Computed values

Task: estimate the DFT (PBEsol) result for Cd₆K₆OCl₁₇ in C2, no. 5.
Answer: lattice parameter a 22.06 Å, length of lattice vector b 10.13 Å and lattice constant c 7.158 Å

Task: estimate the r2SCAN meta-GGA result for MgBaAsF in P4/nmm, no. 129.
Answer: lattice parameter a 4.397 Å and lattice constant c 9.605 Å
When MgBaAsF (P4/nmm) is measured, a = 4.386, c = 9.592 Å (LaOAgS-type (1111) tetragonal, 293 K, powder XRD).

Task: estimate the r2SCAN meta-GGA result for S_O (site 2 of 4) in SnTi₃O₈ in P2, no. 3 (1/16 substitution).
Answer: lattice parameter a 4.701 Å, length of lattice vector b 5.658 Å, lattice constant c 5.036 Å, average distance from the dopant site to its 3 nearest neighbors 2.314 Å and change in average atomic volume 4.671 %

Task: estimate the r2SCAN meta-GGA result for PdCoSi in P4/nmm, no. 129.
Answer: lattice parameter a 3.546 Å and lattice constant c 5.980 Å

Task: estimate the r2SCAN meta-GGA result for Ga_Hg in HgSbTeI in Cm, no. 8 (1/6 substitution).
Answer: lattice parameter a 12.16 Å, length of lattice vector b 4.447 Å, lattice constant c 5.358 Å, average distance from the dopant site to its 2 nearest neighbors 2.685 Å and change in average atomic volume -1.215 %

Q: What does DFT (PBEsol) give for In₂CrSe₄ in Imma, no. 74?
A: The lattice parameter a is 7.786 Å, the length of lattice vector b is 8.060 Å, the lattice constant c is 10.97 Å, the theoretical density is 5.766 g/cm^3, the avg. NN distance r_NN is 2.584 Å and the average bond length from Se to its 4 closest atoms is 2.653 Å.

Task: estimate the r2SCAN meta-GGA result for ordered Mg₀.₃₇₅Zn₀.₆₂₅O in R3m, no. 160.
Answer: lattice parameter a 3.224 Å and lattice constant c 62.98 Å

Q: What does r2SCAN+D3(BJ) give for Bi_Mo in Sn₂ReMoS₈ in P6̄m2, no. 187 (1/4 substitution) (remark: doubtful: the cells may differ in a second way, such as a distortion that only some of them made, so their differences needn't come from the stated change)?
A: The lattice parameter a is 3.445 Å and the lattice constant c is 24.05 Å.

Task: estimate the r2SCAN meta-GGA result for Li substituting for Si in Mn3Si in Fm-3m (1 in 8) (remark: doubtful: the cells may be in different spin or electronic states, so their differences needn't come from the stated change).
Answer: lattice parameter a 5.805 Å, average distance from the dopant site to its 8 nearest neighbors 2.482 Å and change in average atomic volume 13.21 %

Q: What does DFT (PBEsol) give for BaLi₂CsBr₅ in P4/mmm, no. 123?
A: The lattice parameter a is 5.238 Å and the lattice constant c is 10.02 Å.

Q: What does r2SCAN meta-GGA give for Al₂Ga₆P₅Sb₃ in R3m, no. 160?
A: The lattice parameter a is 4.042 Å and the lattice constant c is 79.59 Å.

Q: What does DFT (PBEsol) give for HfTaZr in P3m1?
A: The lattice parameter a is 4.822 Å, the lattice constant c is 3.004 Å, the theoretical density is 12.37 g/cm^3, the avg. NN distance r_NN is 2.895 Å and the average bond length from Zr to its 11 closest atoms is 3.051 Å.

Q: What does r2SCAN meta-GGA give for Cl_S in Sc₄As₂SeS in P2/m, no. 10 (1/4 substitution)?
A: The lattice parameter a is 6.635 Å, the length of lattice vector b is 3.841 Å, the lattice constant c is 6.648 Å, the average distance from the dopant site to its 6 nearest neighbors is 2.870 Å and the change in average atomic volume is 0.850 %.

Task: estimate the DFT (PBEsol) result for Ti_Gd in M'-type TaGdO₄ (1/4 substitution).
Answer: lattice parameter a 5.077 Å, length of lattice vector b 5.562 Å, lattice constant c 5.253 Å, average distance from the dopant site to its 8 nearest neighbors 2.371 Å and change in average atomic volume -1.388 %

Q: What does HSE06 hybrid DFT give for Ba2Bi2S5 in C2/m?
A: The lattice parameter a is 14.58 Å, the length of lattice vector b is 5.355 Å, the lattice constant c is 8.486 Å, the theoretical density is 5.232 g/cm^3, the avg. NN distance r_NN is 2.852 Å and the conventional unit cell angle β is 125.2 deg.

Q: What does r2SCAN meta-GGA give for La_V in Rh₃V in Pm3̄m, no. 221 (1/8 substitution)?
A: The lattice parameter a is 3.816 Å, the average distance from the dopant site to its 12 nearest neighbors is 2.837 Å and the change in average atomic volume is 3.435 %.